* BST 50/50 (BaSrTi$_{2}$O$_{6}$) (space group Pmm2, orthorhombic), at 3 gigapascals: r2SCAN meta-GGA calculated direct gap E$_{g}$,dir 2.508 eV; vs experiment: BaSrTi2O6 (alloy, Pm-3m): smallest direct gap 3.96 eV (film, optical transmittance)
* Fe2ZrWO8 (space group Amm2): PET-OMat-S (machine-learned potential) (remark: not the ground state) atomic volume 14.0 Å^3/atom
* C40 tantalum disilicide (space group P6$_{4}$22, hexagonal): DFT (PBEsol) atomic volume 14.3 Å^3/atom; vs experiment: volume 14.47 Å³/atom (diffraction)
* ordered Sn$_{0.2}$Si$_{0.8}$C (space group R3m, rhombohedral), (11$\bar{2}$0) biaxial strain, ε = +3.6%: DFT (PBEsol) orientationally averaged effective hole mass (harmonic average) 0.561 m0, strain energy 42.14 meV/atom, average in-plane normal stress (+ tensile, − compressive) 15.65 GPa
* CoAl$_{7}$ (space group P2/m, monoclinic), (001) biaxial strain, ε = -1.5%: DFT (PBEsol) electronic DOS in a window of about ±0.2 eV centered on the Fermi energy 0.464 states/eV per atom, strain energy 3.514 meV/atom, average in-plane normal stress (+ tensile, − compressive) -2.655 GPa
* VRh2Sn (space group I4/mmm), +0.5% biaxial strain in the (001) plane: DFT (PBEsol) atomic volume 14.9 Å^3/atom; vs experiment: unstrained VRh2Sn (I4/mmm): volume 15.04 Å³/atom (diffraction)
* Au$_{2}$BiSbS$_{4}$ (space group Cc, monoclinic): HSE06 hybrid DFT calculated bandgap energy 2.00 eV
* zinc-blende gallium mononitride (space group F$\bar{4}$3m, cubic), (110) biaxial strain, ε = -2.4%: GLLB-SC calculated direct gap E$_{g}$,dir 3.123 eV; vs experiment: unstrained GaN (β, F-43m): band gap 3.23 eV (300 K, direct)